First-principles data

In3Ni2Se6V (space group P-62m, No. 189) was studied in MACE-MPA-0 (machine-learned potential), where its elastic Debye temperature equals 170.2 K.
Br2I2PbZn (space group C2/m, No. 12) was studied in rVV10, where its calculated smallest direct gap equals 2.168 eV.
AlCuGa (space group P4/nmm, No. 129) was studied in PET-MAD-S 1.6 (machine-learned potential), where its bulk modulus equals 94 GPa.
Experiment gives unstrained CuInS2 (chalcopyrite, I-42d) a band gap of 1.53 eV. Within hybrid DFT (HSE06), CuAu-type copper indium sulfide (+1% biaxial strain in the (001) plane) is found to have a calculated smallest direct gap of 1.130 eV, an energy relative to the unstrained cell of 1.074 meV/atom and a mean in-plane stress, positive in tension of 0.794 GPa.
Within PET-MAD-S 1.6 (machine-learned potential), GeHf3SiZr (space group C2, No. 5) is found to have a volume of 19 Å³ per atom.
AlLi2O4Y (space group I-42m, No. 121) was studied in PET-OMAD-S (machine-learned potential), where its bulk modulus equals 111 GPa.
CaCu2Zn3 (space group P6/mmm, No. 191) was studied in r²SCAN+SOC, where its density of states within about 0.2 eV of the Fermi level equals 0.399 states/eV per atom.
AsHfPZr (space group R3m, No. 160) was studied in PET-OMat-S (machine-learned potential), where its elastic constant C44 equals 106.6 GPa, its Poisson's ratio (Hill average) equals 0.260, its longitudinal speed of sound in a polycrystal equals 5.301 km/s, its transverse speed of sound in a polycrystal equals 3.019 km/s and its elastic Debye temperature equals 373.2 K.
Within r²SCAN+D3(BJ), Ag2Al3Pd2 (space group Imm2, No. 44) is found to have a volume of 15 Å³ per atom.
Within DFT (PBEsol), rock-salt cadmium sulfide (+3% biaxial strain in the (111) plane) is found to have an energy relative to the unstrained cell of 13.88 meV/atom and a mean in-plane stress, positive in tension of 3.675 GPa.
ZnZr3 (space group Pm-3m, No. 221) was studied in SG4, where its volume equals 20 Å³ per atom.
Ruddlesden-Popper Fe2O6Sr3 (+1.5% shear strain between [001] and [110]) was studied in rigid-ion Morse (force field) (remark: not the ground state), where its lowest optical phonon at the zone centre (negative if imaginary) equals 72.72 cm⁻¹.
InSTeY (space group R3m, No. 160) was studied in DFT-LDA, where its hole mass (harmonic mean over directions) equals 0.212 m_e, its shear modulus (Hill average) equals 18.14 GPa, its Young's modulus (Hill average) equals 47.25 GPa, its elastic constant C11 equals 68.66 GPa and its elastic constant C12 equals 27.26 GPa.
Na2HgO2 (space group I4/mmm) (-1.5% uniaxial strain along [100]) was studied in DFT (PBEsol) (remark: without LO-TO splitting), where its highest zone-center phonon frequency equals 621 cm⁻¹.
Al6P3As2Sb (space group P-4m2) was studied in DFT (PBEsol) (remark: without LO-TO splitting), where its highest zone-center phonon frequency equals 436 cm⁻¹.
As measured, Ga3P2Sb (alloy, F-43m) has a band gap of 1.7 eV (film, spectroscopic ellipsometry). Within DFT (PBEsol), Ga3P2Sb (space group I-4m2, No. 119) is found to have a calculated band gap of 0.4 eV.
Pt3Se4Te2 (space group P3m1, No. 156) (at 0.5 GPa) was studied in DFT-LDA, where its volume equals 20 Å³ per atom.
WMoAl2 (space group Pm) was studied in TM, where its formation energy equals -0.1 eV per atom.
Within MVS, AgAlCd2Te4 (space group I-42m, No. 121) is found to have a mean electron effective mass of 0.19 electron masses.
Within DFT (r2SCAN), AgBaSSe2Y (space group Cmcm, No. 63) is found to have a formation energy of -1.9 eV per atom.
In the lab, AlN (wurtzite, P63mc) shows a bulk modulus of 202 GPa. zinc-blende aluminum nitride was studied in DFT (PBEsol), where its bulk modulus equals 202 GPa.
Within RPA@r²SCAN, B2MoRe (space group Amm2, No. 38) is found to have a formation energy of -0.3 eV per atom.
ordered BaSe0.75Te0.25 (space group I4/mmm, No. 139) was studied in PBEsol+D3, where its calculated band gap equals 1.6 eV.
Within hybrid DFT (HSE06), KInS (space group Cmcm) is found to have a calculated band gap of 0.0 eV.
CuO4Sr2 (space group I4/mmm, No. 139) was studied in DFT (r2SCAN), where its density of states within about 0.2 eV of the Fermi level equals 0.333 states/eV per atom.
Within PET-OMat-S (machine-learned potential), sodium antimonite (NaSbO2) (space group C2/c, No. 15) is found to have a lowest optical phonon at the zone centre (negative if imaginary) of 29.02 cm⁻¹.
Within rev-vdW-DF2, CGeTaZr (space group P-6m2, No. 187) (on the lattice of HfZrCGe) is found to have a calculated band gap of 0.0 eV.
Na2NiO2Se2Sr2 (space group I4/mmm, No. 139) was studied in PET-OMat-S (machine-learned potential), where its shear modulus (Hill average) equals 33.17 GPa, its Young's modulus (Hill average) equals 82.85 GPa, its elastic constant C11 equals 104.7 GPa, its elastic constant C12 equals 51.28 GPa, its elastic constant C13 equals 29.37 GPa and its elastic constant C33 equals 77.74 GPa.
Al3IrTi2 (space group R-3m, No. 166) was studied in DFT (r2SCAN), where its calculated band gap equals 0.0 eV.
In the lab, unstrained LiAl (NaTl type, Fd-3m) shows a band gap of 0 eV (metallic, no gap). β-lithium aluminide (space group Fd-3m, No. 227) (+2.25% biaxial strain in the (110) plane) was studied in HSE12, where its calculated band gap equals 0.0 eV.
Within r²SCAN+D4, Ga2In2SSe3 (space group Pm, No. 6) (remark: doubtful) is found to have a static dielectric constant of 9.
HSe2Y (space group P21/m, No. 11) was studied in vdW-DF2, where its mean electron effective mass equals 1.45 electron masses.